According to SCAN, monoclinic GaTaSe4 (space group P2/m) has an electronic DOS in a window of about ±0.2 eV centered on the Fermi energy of 0.241 states/eV per atom.

At the DFT-LDA level, orthorhombic calcium bromide shows a V/N of 29.8 Å³ per atom. When CaBr2 (Pnnm) is measured, the volume is 32.74 Å³/atom (diffraction).

According to HSE06@PBE, ZnS (space group P3m1) has a theoretical direct gap Eg,dir of 3.426 eV. In the lab, ZnS (zincblende, F-43m) shows a band gap of 3.66 eV (300 K, direct).

According to PET-OMAD-S (machine-learned potential), orthorhombic CsGeI2Br (space group Pmmm) (under an applied pressure of 2 GPa) has a V/N of 34.2 Å³ per atom.

At the GGA-PBE level, tetragonal CsKNO8I (space group I-4m2) shows a cell parameter a of 5.835 angstrom, a unit-cell parameter c of 13.78 angstrom, a density of 3.121 g/cm³, a mean NN distance of 1.818 angstrom, a min. Cs–1NN distance of 3.221 angstrom and a maximum distance from Cs to its first-shell neighbors of 3.398 angstrom.

According to GGA-PBE, B2Al4AsPSb4 (space group P3m1) has a density of 4.242 g/cm³, a mean NN distance of 2.377 angstrom, a cell parameter a of 4.029 angstrom, a unit-cell parameter c of 20.12 angstrom and an average distance from the B site to its 4 nearest neighbors of 2.377 angstrom.

At the MACE-MPA-0 (machine-learned potential) level, diamond (carbon) (uniaxial strain ε = -2% along [001]) shows a V/N of 5.7 Å³ per atom. Experiment gives unstrained C (Fd-3m) a volume of 5.67 Å³/atom (diffraction).

At the MACE-MPA-0 (machine-learned potential) level, monoclinic GaAl2N3 (space group Cm) (ordering with Cm symmetry, 39% of pairs unlike) shows an energy relative to the Cm ordering with 44% unlike pairs of -0.969 meV per atom.

At the HSE06@PBE level, cubic ordered Ge2.5Si0.5N4 (space group F-43m) ((001)-plane biaxial strain: -3%, cell clamped out of plane) shows a theoretical direct gap Eg,dir of 3.093 eV.

According to r²SCAN, monoclinic In3NP2 (space group Pm) has a min. In–1NN distance of 2.187 angstrom and a maximum distance from In to its first-shell neighbors of 2.602 angstrom.

According to r²SCAN, delta-hafnium nitride has a bulk modulus of 292 GPa. Experiment gives HfN (Fm-3m) a bulk modulus of 306 GPa (rock salt).

According to PET-OMat-S (machine-learned potential), monoclinic Pd3NiGe2Si2 (space group Pm) has a formation energy from the elements of -0.44 eV/atom.

According to r²SCAN, trigonal LaY2LuO6 (space group P3m1) has a V/N of 14.0 Å³ per atom.

According to r²SCAN, hexagonal Lu8Te (space group P-62m) (uniaxial strain ε = -3% along [11-20]) has a mean strain normal to the load axis of 0.701 %.

At the r²SCAN level, orthorhombic Ga4TeSeS2 (space group Ama2) shows a density of 4.750 g/cm³, a mean NN distance of 2.561 angstrom, a cell parameter a of 6.244 angstrom, a unit-cell edge length b of 11.20 angstrom and a unit-cell parameter c of 10.99 angstrom.

According to GGA-PBE, A-type lutetium oxide has a static dielectric constant of 20.9. Measurements on Lu2O3 (cubic, Ia-3) find a static permittivity of 12.5 (bulk value).

At the PET-MAD-S 1.6 (machine-learned potential) level, tetragonal ordered Cd0.5Zn0.5O (space group P-4m2) (biaxially strained by +1.2% in the (001) plane) shows a V/N of 13.9 Å³ per atom.

At the r²SCAN level, fluorite-type cobalt disilicide (space group Fm-3m) (biaxially strained by -1% in the (111) plane) shows a cell parameter a of 5.292 angstrom, a density of 5.159 g/cm³, a mean NN distance of 2.288 angstrom, a min. Co–1NN distance of 2.288 angstrom, a maximum distance from Co to its first-shell neighbors of 2.302 angstrom and a lattice strain Δd/d0 of the (111) planes of 0.805 %. Experimentally, unstrained CoSi2 (cubic, Fm-3m) has a density of 4.94 g/cm³ (theoretical density). Experimentally, unstrained CoSi2 (fluorite, Fm-3m) has a = 5.36 Å (298 K).

At the GGA-PBEsol level, LiScO2 (space group P41212) shows a density of 2.732 g/cm³, a mean NN distance of 1.957 angstrom, a cell parameter a of 5.571 angstrom, a unit-cell parameter c of 6.571 angstrom and an average distance from the Sc site to its 4 nearest neighbors of 1.972 angstrom.

At the rev-vdW-DF2 level, Pb2LaNbO6 (space group Pmm2) shows a formation energy from the elements of -2.38 eV/atom.

According to GGA-PBEsol, hexagonal barium disilicide (BaSi2) (space group P6/mmm) (under an applied pressure of 0.5 GPa) has a wavenumber of the lowest-lying optical phonon at the Brillouin zone centre (negative if imaginary) of -80.66 cm⁻¹.

According to GGA-PBE, BaNi2PAs (space group P4mm) (-1.6% uniaxial strain along [110]) has a V/N of 19.4 Å³ per atom.

At the PBE+D3(BJ) level, hexagonal MoReS2Se2 (space group P-6m2) (biaxially strained by -1.6% in the (0001) plane) shows an electronic DOS in a window of about ±0.2 eV centered on the Fermi energy of 0.311 states/eV per atom, a total energy per atom referenced to zero strain of 5.902 meV per atom and an average in-plane stress (tensile positive) of -3.605 GPa.

According to r²SCAN, In2Ga2SeTe3 (space group Fmm2) has a cell parameter a of 7.063 angstrom, a unit-cell edge length b of 11.76 angstrom, a unit-cell parameter c of 11.63 angstrom, a density of 5.714 g/cm³, a mean NN distance of 2.857 angstrom and a min. In–1NN distance of 2.611 angstrom.

At the DFT-LDA level, monoclinic AgWP2Se6 (space group C2) shows a V/N of 22.8 Å³ per atom.

At the PET-MAD-S 1.6 (machine-learned potential) level, tetragonal ordered Ge0.5Si2.5N4 (space group I-4) (biaxially strained by +2.25% in the (100) plane) shows a V/N of 10.0 Å³ per atom.

According to GGA-PBE, monoclinic Ta2CrMoP4 (space group Pm) (remark: doubtful) has a V/N of 14.9 Å³ per atom.

According to GGA-PBEsol, monoclinic Ga7BN8 (space group Pm) has a formation energy from the elements of -0.60 eV/atom.

At the r²SCAN level, Ti7CN6 (space group R-3m) (-1.2% uniaxial strain along [1-100]) shows a mean strain normal to the load axis of 0.273 %.

At the PBE+D3(BJ) level, Hf2N2ClBr (space group Pmm2) shows a theoretical E_gap of 2.15 eV.

At the GGA-PBEsol level, tiemannite (mercury selenide) (biaxially strained by +1.5% in the (001) plane) shows a density of 7.949 g/cm³, a mean NN distance of 2.668 angstrom, a min. Se–1NN distance of 2.668 angstrom, a maximum distance from Se to its first-shell neighbors of 2.668 angstrom and a lattice strain Δd/d0 of the (001) planes of -2.317 %. In experiments on unstrained HgSe (zincblende, F-43m), the density is 8.24 g/cm³.

According to GGA-PBEsol, trigonal ordered Sn0.25Ge0.625Si0.125 (space group P3m1) (biaxially strained by -2.4% in the (0001) plane) has a cell parameter a of 4.042 angstrom, a unit-cell parameter c of 13.78 angstrom, a density of 5.352 g/cm³, a mean NN distance of 2.471 angstrom, a min. Ge–1NN distance of 2.413 angstrom and a maximum distance from Ge to its first-shell neighbors of 2.641 angstrom.